First-principles data

| crystal | symmetry | case | functional | remark | result | experiment |
|---|---|---|---|---|---|---|
| GaAl3Sb2As2 | Pm | under uniaxial strain of +1% in the [010] direction | WC | - | calculated band-gap energy 0.3 eV | - |
| In2GaAl3N6 | Cm | +1.5% biaxial strain in the (001) plane, other dimensions held | HSE06@PBE | - | calculated band-gap energy 2.4 eV | - |
| LaLuS3 | P3m1 | - | HSE06@PBE | - | calculated band-gap energy 3.0 eV | - |
| Cd2BeS2Se | P3m1 | - | mBJ | - | hole effective mass m_h* harmonically averaged over directions 0.523 m_e | - |
| Ga3Al3NAs5 | Pmm2 | (001) plane strained biaxially by -1.6% | HSE06@PBE | - | calculated lowest direct band-gap energy E_dir 1.108 eV | - |
| GeTiO3 | P4mm | - | GW (G₀W₀@LDA) | - | calculated lowest direct band-gap energy E_dir 4.374 eV | - |
| Cd2Be2S3Te | P3m1 | - | DFT (PBE) | doubtful | elastic stiffness constant C44 1.46 GPa; ν_VRH 0.449 | - |
| ordered InP0.25As0.75 | Amm2 | - | PET-OMat-S (machine-learned potential) | without LO-TO splitting | highest optical phonon frequency at Γ 280 cm⁻¹ | - |
| Li2BiVO6 | P4/m | - | DFT (PBEsol) | doubtful | near-Fermi-level density of states (DOS, window half-width ≈ 0.2 eV) 0.130 states/eV per atom | - |
| Zn4SSeTe2 | Pm | - | DFT (PBE) | - | mean atomic volume 26 A^3/atom | - |
| Cd5Zn5S2Te8 | Cm | - | Stillinger-Weber (force field) | - | compression modulus 52 GPa | - |
| EuGa2S2Se2 | Pm | - | DFT (PBE) | - | cell parameter a 6.117 Å; length of lattice vector b 10.70 Å; c 6.207 Å; crystallographic density D_x 4.819 g/cm3; mean nearest-neighbour distance 2.466 Å; β (conventional cell) 119.4 degrees | - |
| ordered CsI0.5Br0.5 | R-3m | - | DFT (PBE) | - | calculated band-gap energy 3.9 eV | - |
| B2SbAs | Pm | - | CHGNet 0.3.0 (machine-learned potential) | - | mean atomic volume 16 A^3/atom | - |
| ZnSiN2 | P3m1 | external pressure of 3 GPa | DFT (PBE) | without LO-TO splitting | highest optical phonon frequency at Γ 1001 cm⁻¹ | - |
| anti-CdCl2-type Cs2O | R-3m | -2.4% biaxial strain in the (0001) plane | DFT (PBEsol) | - | (0001) out-of-plane strain 2.472 % | - |
| ordered InSb0.5As0.5 | P-4m2 | - | DFT (PBEsol) | - | mean atomic volume 31 A^3/atom | - |
| LiBiTi2O6 | R3 | (0001) plane strained biaxially by +1% | DFT (PBEsol) | - | hole effective mass m_h* harmonically averaged over directions 2.020 m_e; elastic strain energy 1.902 meV/atom; average in-plane stress (σ_xx + σ_yy)/2 (tensile > 0) 2.685 GPa | - |
| ZrTiWC | P-6m2 | - | DFT (PBEsol) | - | near-Fermi-level density of states (DOS, window half-width ≈ 0.2 eV) 0.832 states/eV per atom | - |
| ordered Sn0.25Si0.75 | Fmm2 | - | DFT-LDA | doubtful: the gap is so narrow that the bands may be crossed or inverted | calculated band-gap energy 0.1 eV | - |
| NbSiC2 | Pm | - | PET-OMAD-S (machine-learned potential) | - | lowest zone-centre optic mode frequency (negative when imaginary) 74.85 cm⁻¹ | - |
| ordered Zr0.5Ti0.5S2 | P21/m | - | B3LYP | - | calculated lowest direct band-gap energy E_dir 1.931 eV | - |
| InGa2P3 | Cmc21 | - | revTPSS | - | calculated band-gap energy 1.4 eV | - |
| V2MnCoSb2 | R3m | - | MACE-MPA-0 (machine-learned potential) | - | shear modulus (VRH average) 39.56 GPa; isotropic Young's modulus in the Voigt–Reuss–Hill (VRH) scheme 109.1 GPa; elastic stiffness constant C11 205.2 GPa; elastic stiffness constant C12 125.4 GPa; elastic stiffness constant C13 130.7 GPa; elastic stiffness constant C33 171.5 GPa | - |
| V3W4N7 | P3m1 | - | DFT (PBEsol) | - | near-Fermi-level density of states (DOS, window half-width ≈ 0.4 eV) 0.419 states/eV per atom | - |
| InGaAl2S5O | P1 | +3% biaxial strain in the (001) plane, other dimensions held | SevenNet-l3i5 (machine-learned potential) | - | elastic strain energy 14.38 meV/atom; average in-plane stress (σ_xx + σ_yy)/2 (tensile > 0) 3.636 GPa | - |
| SrCa4S5 | R-3m | - | DFT (PBEsol) | - | hole effective mass m_h* harmonically averaged over directions 0.477 m_e | - |
| AgInW2O8 | P2 | - | hybrid DFT (HSE06) | - | calculated lowest direct band-gap energy E_dir 2.553 eV | AgInW2O8 (P2/c): band gap = 3.12 eV (nanostructure, UV-vis diffuse reflectance) |
| ordered GaP0.5Sb0.5 | R3m | external pressure of 8 GPa | DFT (PBEsol) | - | mean atomic volume 22 A^3/atom | - |
| β-MoGe2 | I4/mmm | +1% biaxial strain in the (001) plane | DFT (PBEsol) | - | near-Fermi-level density of states (DOS, window half-width ≈ 0.2 eV) 0.219 states/eV per atom; ⟨v_F⟩ 3.906 10⁵ m/s; elastic strain energy 3.520 meV/atom; average in-plane stress (σ_xx + σ_yy)/2 (tensile > 0) 3.905 GPa | - |
| PtNiGa2 | P4/mmm | (001) plane strained biaxially by +2.4% | DFT (PBEsol) | - | near-Fermi-level density of states (DOS, window half-width ≈ 0.2 eV) 0.502 states/eV per atom; elastic strain energy 1.911 meV/atom; average in-plane stress (σ_xx + σ_yy)/2 (tensile > 0) 1.515 GPa | - |
| In6PAs4Sb | R3 | under uniaxial strain of +0.5% in the [1-100] direction | DFT (PBE) | - | elastic strain energy 0.100 meV/atom; uniaxial stress (+ tensile, − compressive) 0.291 GPa | - |